## VCr2B4 (space group Immm)
MACE-MPA-0 (machine-learned potential) results
wavenumber of the lowest-lying optical phonon at the Brillouin zone centre (negative if imaginary): 217.9 cm⁻¹

## Ni4AgSe8 (space group F-43m), +0.8% uniaxial strain along [111]
PBEsol results
atomic volume: 19.7 Å³ per atom

## PdNiInBi (space group P4mm)
SevenNet-0 (machine-learned potential) results
remark: without LO-TO splitting
ω_max(Γ): 190 cm⁻¹

## Cs2N3Cl (space group P4/mbm)
SevenNet-0 (machine-learned potential) results
remark: without LO-TO splitting
ω_max(Γ): 2108 cm⁻¹

## InGa5AsSb5 (space group P3m1), +2.4% uniaxial strain along [0001], other dimensions held
HSE06 results
theoretical smallest direct gap: 0.380 eV

## K2TaBr6 (space group Fm-3m), +1.2% uniaxial strain along [110]
HSE06 results
remark: doubtful: the cell isn't fully relaxed
atomic volume: 33.5 Å³ per atom

## Mn14FeSn (space group Amm2)
SevenNet-0 (machine-learned potential) results
compression modulus: 248 GPa

## Ba2MnMoO6 (space group Fm-3m), at 10 GPa
r²SCAN results
lattice parameter along the a axis: 7.994 Å
ρ: 6.782 g cm⁻³
mean nearest-neighbor separation: 2.115 Å
measured: Ba2MnMoO6 (Fm-3m) at ambient pressure: a = 8.163 Å (1.5 K, high-resolution neutron powder diffraction)

## CoFCl (space group P21/m), spins up-up-down-down
HSE06 results
theoretical band gap: 3.90 eV

## PbCuTiH6 (space group F-43m)
r²SCAN results
remark: doubtful: it includes the strain energy of another functional's geometry
formation enthalpy: 0.23 eV atom⁻¹

## ThMn12-type LaFe12
r²SCAN results
magnetization M: 2.35 μ_B/atom

## ordered In0.5Ga0.25Al0.25N (space group Amm2), +1% uniaxial strain along [100]
LDA results
onset energy of strong light absorption (abs. coeff. 10/μm): 2.508 eV
R at 589 nm: 21.43 %
index of refraction n for 589 nm light: 2.666
k at 589 nm: 0.363
index of refraction n for 193 nm light: 2.325
k at 193 nm: 1.512

## CoNb6 (space group I4/mmm), +1.5% uniaxial strain along [001]
r²SCAN results
atomic volume: 16.9 Å³ per atom

## scheelite-type lutetium orthovanadate, -2.4% biaxial strain in the (110) plane
r²SCAN results
conduction-band effective mass: 2.47 m₀

## Hf2ZrNbO8 (space group P-42m)
MACE-MPA-0 (machine-learned potential) results
Hill shear modulus: 37.63 GPa
Young's modulus (Voigt–Reuss–Hill average): 106.9 GPa
C11: 408.8 GPa
C12: 159.4 GPa
C13: 143.7 GPa
C33: 321.1 GPa

## Zn6SnS3Se4 (space group Cm)
PBEsol results
atomic volume: 25.6 Å³ per atom

## Ce2N2Cl5 (space group Cmmm)
r²SCAN results
DOS near EF (about ±0.2 eV): 1.179 states/eV per atom

## Zr3TiSb2As2 (space group P3m1), P3m1 order with 20% unlike pairs
PBEsol results
DOS near EF (about ±0.4 eV): 0.361 states/eV per atom

## orthorhombic iodine
HSE06+D3(BJ) results
theoretical band gap: 1.47 eV
measured: band gap = 1.3 eV

## alpha-SrSiO3 (space group C2/c), +2.4% uniaxial strain along [010]
PBEsol results
strain-induced change in total energy: 1.924 meV per atom
uniaxial stress σ (positive in tension): 1.890 GPa

## La2Hf2O5Se2 (space group I4/mmm)
r²SCAN results
atomic volume: 18.4 Å³ per atom

## Sr4CuAuBi2 (space group P4/mmm)
HSE06 results
theoretical band gap: 0.18 eV

## B2 VRu (space group Pm-3m)
r²SCAN results
DOS near EF (about ±0.4 eV): 1.584 states/eV per atom

## TlPbI2Br (space group Pmmm), at 1.5 GPa
HSE06@PBE results
theoretical smallest direct gap: 1.801 eV